Calculated properties

HSE06+D3(BJ) predicts that C4H4N8 (P2_1/c, monoclinic) (at 2 gigapascals) has an electron band mass of 1.39 m_0.
TASK gives HCl (Pnma, orthorhombic) an electron band mass of 1.11 m_0.
DFT-r2SCAN predicts that Ga5AsSb4 (I-4) has an electron band mass of 0.03 m_0.
TPSS predicts that Ag4SiGeS6 (Cm, monoclinic) (at 2 gigapascals) has an electron band mass of 0.23 m_0.
DFT-PBEsol predicts that HfTi7O16 (P1, triclinic) has an electron band mass of 1.57 m_0.
DFT-HSE06 gives CaMg5As4 (P-3m1, trigonal) (-1% (0001) biaxial strain) an electron band mass of 0.33 m_0.
DFT-r2SCAN gives Ag2HgSiS3Se (Cm, monoclinic) an electron band mass of 0.18 m_0.
TPSS predicts that LaAlTa2O8 (I-4, tetragonal) has an electron band mass of 1.67 m_0.
DFT-HSE06 gives MgLa2SiO6 (R-3, rhombohedral) (-1.2% (0001) biaxial strain) an electron band mass of 0.62 m_0.
DFT-PBEsol gives Li2Ga2O3Te (C2, monoclinic) an electron band mass of 0.34 m_0.
BEEF-vdW gives Sr2Ca2Sb2Se (I4/mmm, tetragonal) an electron band mass of 0.30 m_0.
mBJ gives LaYO3 (Imma, orthorhombic) (remark: doubtful) an electron band mass of 3.42 m_0.
DFT-PBEsol predicts that SrTiV2O8 (P-3m1, trigonal) has an electron band mass of 1.03 m_0.
DFT-HSE06 predicts that KRhSe2 (R-3m, rhombohedral) (under uniaxial strain of -2% in the [0001] direction) has an electron band mass of 0.32 m_0.
DFT-PBEsol predicts that SnGe2O6 (P-31m, trigonal) has an electron band mass of 0.19 m_0.
GLLB-SC predicts that CaPb2Te3 (Immm, orthorhombic) has an electron band mass of 0.19 m_0.
DFT-r2SCAN predicts that R-Nb2O5 (C2/m, monoclinic) has an electron band mass of 0.66 m_0. When Nb2O5 (α) is measured, the electron mass is 4 m_e (oxygen-deficient, n-type, Seebeck effect).
vdW-DF3-opt2 predicts that a 2D slab of Sn2SeTe has an electron band mass of 0.11 m_0.
DFT-PBEsol predicts that BaBF5 (Pmn2_1, orthorhombic) (+1.5% (001) biaxial strain) has an electron band mass of 0.58 m_0.
DFT-PBEsol predicts that Zn5CdSiO8 (Immm, orthorhombic) has an electron band mass of 0.22 m_0.
optB88-vdW gives Bi2YS4Cl (C2/m, monoclinic) an electron band mass of 0.28 m_0.
SOGGA11 predicts that hexagonal ZnSe (under uniaxial strain of +1.5% in the [11-20] direction) has an electron band mass of 0.14 m_0. Measurements on unstrained ZnSe (F-43m) find an electron mass of 0.13 m_e.
DFT-r2SCAN predicts that AlGa3O6 (R3) has an electron band mass of 0.29 m_0.
GLLB-SC predicts that InGa5Al2As8 (C2, monoclinic) (at 4.5 gigapascals) has an electron band mass of 0.11 m_0.